monoclinic CoGe (C2/m)
functional: DFT-PBE
near-Fermi-level density of states (DOS, window half-width ≈ 0.2 eV): 0.560 states/eV per atom

Au2P3 (C2/m), +3% uniaxial strain along [001]
functional: DFT-r2SCAN
unit cell dimension a: 5.843 Å
b lattice parameter: 14.28 Å
c lattice constant: 4.872 Å
calculated density: 8.356 g/cc
average nearest-neighbor distance: 2.267 Å
minimum first-shell coordination distance d_min of P: 2.210 Å
measured: Au2P3 (C2/m): a = 5.863, b = 14.439, c = 4.674 Å (X-ray diffraction, on the paper's own axes)